DFT results

TeO3 [R-3c] (+1% uniaxial strain along [0001]) was studied in r2SCAN, where its calculated smallest direct gap equals 1.907 eV. NiAs-type SnCu [P6₃/mmc] was studied in r2SCAN, where its density of states within about 0.2 eV of the Fermi level equals 0.299 states/eV per atom and its mean Fermi velocity equals 11.76 10⁵ m/s. CaZnAsN [P4/nmm] (on the lattice of CaNiAsN) was studied in PBEsol, where its density of states within about 0.2 eV of the Fermi level equals 0.222 states/eV per atom. Within PBEsol, CaPbCdO₂Cl₂ [Cm] is found to have an elastic Debye temperature of 215.6 K. Within r2SCAN, L10 MnAl (+1% uniaxial strain along [100], other dimensions held) (remark: without LO-TO splitting) is found to have a highest zone-center phonon of 321 cm-1. As measured, Cu2CdSnS4 (stannite, I-42m) has a band gap of 1.29 eV (direct). Cu2CdSnS4 [I-4] was studied in HISS, where its calculated band gap equals 1.4 eV. ZnBiI [Cmcm] (+1.6% uniaxial strain along [001], other dimensions held) was studied in rVV10 (remark: without LO-TO splitting), where its highest zone-center phonon equals 174 cm-1. Within r²SCAN+D3(BJ), Bi₂SbAsSe₂Te₄ [Pm] is found to have an electron effective mass of 0.15 m_e. Within r2SCAN, NaInAs₂O₇ [C2] is found to have a density of 4.543 g/cm³, a mean distance to the nearest neighbour of 1.773 Å, a lattice constant a of 6.986 Å, a lattice constant b of 8.843 Å, a lattice constant c of 4.829 Å and a β of the conventional cell of 101.6 °. Experimentally, LuB2C2 (phase not stated) has a band gap of 0 eV (a metal, no gap). LuB₂C₂ [I4/mcm] was studied in HSE06, where its calculated band gap equals 0.0 eV. NaRhCl₆ [R3̄] was studied in SevenNet-0 (machine-learned potential) (remark: doubtful: it relaxed to a cell whose proportions differ from the given one's by over 8%), where its bulk modulus equals 14 GPa. Sr₂Ir₂CdSi [P4mm] was studied in HSE06, where its calculated band gap equals 0.0 eV. CsK₂Tl₃I₆ [Cm] was studied in PBEsol, where its formation energy equals -1.2 eV/atom. Within PBEsol, D03 Fe₃Ga is found to have a magnetic moment of 1.5 μB/atom. MgZn₄S₃Te₂ [I4̄m2] was studied in PET-OMat-S (machine-learned potential), where its elastic constant C44 equals 9.92 GPa, its Poisson's ratio (Hill average) equals 0.367, its longitudinal speed of sound in a polycrystal equals 4.139 km/s, its transverse speed of sound in a polycrystal equals 1.899 km/s and its elastic Debye temperature equals 219.5 K. In experiments on Mg2BN2Cl (Pbca), the volume is 14.26 Å³/atom (diffraction). Mg2BN2Cl [C2/c] was studied in PBEsol, where its volume equals 15 Å³/atom.